tetradymite-type Sb2SeTe2 (R-3m), freestanding sheet, 1-layer slab by HSE06 hybrid DFT -> computed bandgap 0.99 eV [observed: bulk Sb2SeTe2 (R-3m): band gap = 0.34 eV (296 K, optical transmission)]
NbC, (001) film, about 11 Å thick by r2SCAN meta-GGA -> computed bandgap 0.00 eV
Mo2N (R-3m) by r2SCAN meta-GGA -> computed bandgap 0.00 eV [observed: Mo2N (phase not stated): band gap = 0 eV (a metal, no gap)]
monoclinic GeSiN2O (Cc) by DFT (PBEsol) -> computed bandgap 3.83 eV
YScTaNbO8 (P2) by TPSS -> computed bandgap 3.61 eV
trigonal SnMgN2 (P3m1) by HSE06 hybrid DFT -> computed bandgap 0.73 eV [observed: SnMgN2 (alloy, Fm-3m): band gap = 2.3 eV]
alpha-V2O5 (Pmmn) by HSE06 hybrid DFT -> computed bandgap 3.28 eV [observed: optical gap = 2.35 eV (layered bulk V2O5, optical measurement from earlier literature)]
Al2InGaO6 (P-3m1), (10-10) surface, 10.9 Å film by HSE06@PBE -> computed bandgap 3.38 eV
(110) CsCl-type AgSc surface, thickness t = 12.2 Å by DFT (PBEsol) -> computed bandgap 0.00 eV
(010) orthorhombic ordered Ge0.5Sn0.5O2 surface (Cmmm), thickness t = 10.0 Å by TPSS -> computed bandgap 1.20 eV
Cu3Sn (P63/mmc), (0001) surface, 10.8 Å film by DFT (PBE) -> computed bandgap 0.00 eV [observed: bulk Cu3Sn (Cmcm): band gap = 0 eV (metallic, no gap)]
Mn2V2O7 (C2/m), (110) surface, 5.0 Å film by DFT (PBEsol) -> computed bandgap 0.94 eV [observed: bulk Mn2V2O7 (beta, monoclinic thortveitite-like, C2/m): band gap = 1.75 eV (powder, UV-vis diffuse reflectance)]
tetragonal TeSe (P4/mmm) by r2SCAN meta-GGA -> computed bandgap 0.00 eV [observed: Se0.5Te0.5 (alloy, P3121): optical gap = 0.75 eV (approximate, nominal composition, optical absorption)]
(100) tetragonal PbSbO2Br surface (I4mm), thickness t = 5.9 Å by HSE06@PBE -> computed bandgap 1.97 eV [observed: bulk PbSbO2Br (alloy, I4/mmm): band gap = 2.67 eV (UV/Vis diffuse reflectance)]
orthorhombic GeS by HSE06@PBE -> computed bandgap 1.68 eV [observed: band gap = 1.77 eV (B16)]
(11-20) hexagonal ordered MgCl1.5Br0.5 surface (P-6m2), thickness t = 8.6 Å by HSE03 -> computed bandgap 4.13 eV
YScInN3 (Imm2) by DFT (PBE) -> computed bandgap 1.22 eV
(001) cubic NaPF6 surface (Fm-3m), thickness t = 3.9 Å by PBE0@PBE -> computed bandgap 10.15 eV
(11-20) trigonal ordered Hg0.5Zn0.5S0.5Se0.5 surface (P3m1), thickness t = 6.1 Å by DFT (PBEsol) -> computed bandgap 1.62 eV
monoclinic NbTa2AsC2 (Pm) by WC -> computed bandgap 0.00 eV
monoclinic NbTaPdS6 (Cm), freestanding sheet, 1-layer slab by optB88-vdW -> computed bandgap 0.00 eV
Au2S3 (Fdd2) by HSE06 hybrid DFT (remark: doubtful: the step to a band edge, which was taken from another method's bands, may not hold here) -> computed bandgap 0.77 eV
orthorhombic ordered In0.8Ga0.2P (Imm2) by PBE0@PBE -> computed bandgap 2.09 eV [observed: In0.8Ga0.2P (alloy, F-43m): band gap = 1.54 eV (single crystal, 300 K, direct, absorption)]
(100) tetragonal B2Te5 surface (I4/m), thickness t = 3.8 Å by revPBE (remark: doubtful: the cell's symmetry or starting geometry may have kept it from a lower structure) -> computed bandgap 0.00 eV